{"compound": "AgF2", "space_group": "Immm", "method": "rev-vdW-DF2", "calculated band-gap energy [eV]": 0.00, "measured": "AgF2 (alpha-AgF2, Pbca): band gap = 2.2 eV (ceramic, spectroscopic ellipsometry)"}
{"compound": "B2 CoAl", "space_group": "Pm-3m", "method": "LDA", "electronic density of states near the Fermi level (within about 0.4 eV) [states/eV per atom]": 0.500}
{"compound": "tetragonal SnScY", "space_group": "No. 129", "method": "PBEsol", "bulk modulus [GPa]": 70}
{"compound": "monoclinic BiCaSbO4", "space_group": "No. 12", "method": "optB88-vdW", "remark": "doubtful: it includes the strain energy of another functional's geometry", "formation enthalpy [eV atom⁻¹]": -1.93}
{"compound": "La4PdPtN4", "space_group": "Cmmm", "method": "PBEsol", "polycrystalline transverse sound velocity [km/s]": 2.553, "Θ_D (elastic) [K]": 328.3}
{"compound": "monoclinic AlBa2SiP", "space_group": "No. 11", "system": "(010) slab, 13.0-Å-thick slab", "method": "HSE06", "electron affinity (EA) [eV]": 2.41}
{"compound": "scheelite NbLaO4", "system": "Ge on the Nb site, 1-in-8 replacement", "method": "r2SCAN", "energy of substitution [eV]": 6.44}
{"compound": "orthorhombic ordered Sn0.25Ge0.75", "space_group": "No. 44", "system": "(010) slab, hydrogen-terminated film, 13.7 Å thick", "method": "r2SCAN+SOC", "remark": "doubtful: it includes the strain energy of another functional's geometry", "surface energy referenced to the bulk and molecular H2 [J/m^2]": 0.296}
{"compound": "orthorhombic AgLa2Si3", "space_group": "No. 69", "system": "neutral Ag-on-Si antisite defect (site 2 of 2), calculated in a cell of 24 atoms", "method": "HSE06", "electronic density of states near the Fermi level (within about 0.4 eV) [states/eV per atom]": 0.380}
{"compound": "monoclinic Sn3V2Se10", "space_group": "No. 12", "system": "two-dimensional (2D) nanosheet, 2-layer slab", "method": "r2SCAN", "electronic density of states near the Fermi level (within about 0.2 eV) [states/eV per atom]": 0.312, "spin polarization near the Fermi level [%]": 64.37, "largest local spin magnetic moment μ_spin [Bohr magnetons]": 1.483}
{"compound": "rhombohedral Zn2AgSc4Mg", "space_group": "No. 166", "system": "(11-20) slab, 4.8-Å-thick slab", "method": "PBEsol", "specific surface energy [J/m^2]": 1.32}
{"compound": "orthorhombic MoTaB", "space_group": "No. 63", "method": "HSE06", "remark": "doubtful: it includes the strain energy of another functional's geometry", "formation enthalpy [eV atom⁻¹]": -0.65}